r2SCAN meta-GGA predicts that Ba1 Ca1 Pt1 Sr2 (space group No. 123) (remark: doubtful) has a Drude plasma frequency for light polarized in the basal plane of 2.388 eV, a ħω_p,c of 2.860 eV, a resistivity–mean free path product in the basal plane of 38.89 10⁻¹⁶ Ω m² and a ρ0λ along c of 24.83 10⁻¹⁶ Ω m². DFT (PBEsol) gives dolomite CaMgC2O6 (space group No. 148) a min. optical phonon freq. at Γ (imag. as negative) of 151.0 cm-1, a κl,avg (300 K) of 6.951 W/(m·K), a lattice thermal conductivity perpendicular to the c axis at 300 K of 7.371 W/(m·K), a κL along the c axis at 300 K of 6.110 W/(m·K) and a Tr(κL)/3 at 300 K with zero isotopic mass variance of 6.994 W/(m·K). As measured, it has a thermal conductivity of 5.1 W/(m K) (polycrystal, 308 K, measured on a machined disk), a thermal conductivity of 4.7 W/(m K) (dolomite, single crystal, in the basal plane, 298 K) and a thermal conductivity of 4.3 W/(m K) (dolomite, single crystal, along c, 298 K). r2SCAN meta-GGA gives La4 Na2 O1 S11 Ta2 (space group No. 1) (at 4.5 GPa) (remark: without LO-TO splitting) a top zone-centre optical mode of 643 cm-1. PET-OMat-S (machine-learned potential) gives Bi2 Ca1 O6 (space group No. 162) (remark: without LO-TO splitting) a top zone-centre optical mode of 550 cm-1. PET-OMat-S (machine-learned potential) predicts that Ag3 In1 La2 (space group No. 8) has a formation energy per atom of -0.4 eV per atom. HSE06+D3(BJ) gives Zn3Sb6Se2S (space group Cm) a harmonic mean of the directional hole effective masses of 0.217 m₀ and an enthalpy of mixing ΔH_mix from the R3m end members ZnSb2Se and ZnSb2S of -1.103 meV per atom. r2SCAN+D4 gives Li6PO5Br (space group F-43m) an average volume per atom of 11 A^3/atom. r2SCAN+D3(BJ) predicts that Al1 Cl7 Se1 (space group No. 1) (at 8 GPa) has an average volume per atom of 21 A^3/atom. Experiment gives Al1 Cl7 Se1 (P1) at ambient pressure a volume of 28.02 Å³/atom (diffraction).